First-principles data

Crystal & Space group & System & Theory & Mean atomic volume [A^3/atom] & experiment \\
\hline
Bi$_2$OS$_2$ & P4/nmm & at 4 GPa & HSE06+D3 & 20 & - \\
In4B3P7 & Imm2 & - & r2SCAN & 19 & - \\
In$_3$S$_4$ & R$\bar{3}$m & - & vdW-DF-cx & 22 & In3S4 (Fd-3m): volume 22.02 Å³/atom (diffraction) \\
Sr2SnI6 & R-3m & at 2 GPa & HSE06+D3 & 40 & - \\
rock-salt HgO & Fm-3m & - & r2SCAN+D3(BJ) & 14 & HgO (Imm2): volume 16.13 Å³/atom (diffraction) \\
Au4Ga3Bi3 & P3m1 & +1% biaxial strain in the (0001) plane & HSE06 & 24 & - \\
GaBi & P2/m & - & r2SCAN & 26 & - \\
Ni$_2$Cu$_4$Al$_9$ & P$\bar{3}$m1 & at 15 GPa & MS-PBEl & 13 & - \\
NbZn$_2$Tl & P4/mmm & - & PBEsol & 17 & - \\
Li7Sn & P-1 & - & PBEsol & 18 & - \\
Ta$_2$V$_2$CrRh & Cm & - & r2SCAN+rVV10 & 15 & - \\
TiS$_2$ & R$\bar{3}$m & at 2 GPa & r2SCAN+D3(BJ) & 20 & TiS2 (C2/m) at ambient pressure: volume 39.12 Å³/atom (diffraction) \\